Computed values

Task: estimate the DFT-PBEsol result for a nanosheet of Hf2TiS6 (in-plane ε_xx = ε_yy = -0.5%).
Answer: ionization potential 6.1 eV

Q: What does DFT-PBE give for Sr2TiSnO6 in #225 (-0.5% biaxial strain parallel to (110))?
A: The strain energy is 0.705 meV/atom and the mean biaxial stress (tension positive) is -1.594 GPa.

Task: estimate the PET-OMat-S (machine-learned potential) result for Mg4TiSiO8 in #216.
Answer: volume 10 Å3/atom

Q: What does DFT-r2SCAN give for tetragonal Ruddlesden–Popper La4Ni3O10?
A: The calculated gap between occupied and unoccupied bands at the sampled k-points (may overestimate the band gap, reported as 0 below 0.1 eV) is 0.00 eV.

Q: What does MACE-MPA-0 (machine-learned potential) give for brunogeierite (GeFe2O4) (-1.2% biaxial strain parallel to (110))?
A: The strain energy is 2.121 meV/atom and the mean biaxial stress (tension positive) is -2.510 GPa.

Q: What does PET-OMat-S (machine-learned potential) give for W2NiCuAl4 in #123 (+1.6% biaxial strain parallel to (001))?
A: The volume is 14 Å3/atom.

Task: estimate the rev-vdW-DF2 result for ZnSnO2 in P4mm (remark: without LO-TO splitting).
Answer: highest phonon wavenumber at q = 0 (without LO–TO splitting) 520 cm⁻¹

Task: estimate the PET-OMat-S (machine-learned potential) result for PtAl2 in #139 (-2% biaxial strain parallel to (001)).
Answer: strain energy 10.18 meV/atom and mean biaxial stress (tension positive) -5.416 GPa

Task: estimate the MACE-MPA-0 (machine-learned potential) result for brookite TiO2 in Pbca (-1.2% biaxial strain in the (001) plane).
Answer: volume 11 Å3/atom
In the lab, unstrained TiO2 (Pbca) shows a volume of 10.72 Å³/atom (diffraction).

Q: What does DFT-r2SCAN give for rocksalt HfN?
A: The electronic density of states near the Fermi level (within about 0.2 eV) is 0.300 states/eV per atom, the mean carrier speed at the Fermi energy is 11.06 10⁵ m/s, the G_H is 163.3 GPa, the isotropic Young's modulus in the Voigt–Reuss–Hill (VRH) scheme is 410.9 GPa, the elastic constant C11 is 614.6 GPa and the elastic constant C12 is 118.2 GPa.
Measurements on HfN (Fm-3m) find a shear modulus of 202 GPa (cubic), a Young's modulus of 411 GPa (rock salt), a C11 of 679 GPa (295 K, neutron scattering) and a C12 of 119 GPa (295 K, neutron scattering).

Task: estimate the mBJ result for LuNbO4 in #115 (remark: doubtful).
Answer: effective mass of electrons 0.89 m0

Task: estimate the rev-vdW-DF2 result for V2SbTe2 in #194 (cell parameters taken from Ni2SbTe2).
Answer: mean nearest-neighbour distance 2.635 Å and avg. NN distance at the V site (7 neighbors) 2.638 Å

Q: What does r2SCAN+D4 give for CrB-type YbSi in #63 (remark: doubtful: it includes the strain energy of another functional's geometry)?
A: The formation energy is -0.7 eV/atom.
As measured, it has a formation enthalpy of -102.2 kJ/mol (298 K, Knudsen effusion mass spectrometry and weight loss).

Q: What does HSE06@PBE give for Sn3PtS6Se2 in #8?
A: The calculated smallest valence-to-conduction band gap at the same k-point is 1.412 eV.

Q: What does r2SCAN+rVV10 give for YGaP2 in P3m1?
A: The volume is 25 Å3/atom.

Q: What does GFN1-xTB (tight binding) give for Si5GeN8 in Pm (-1.5% biaxial strain in the (001) plane)?
A: The effective mass of electrons is 0.83 m0.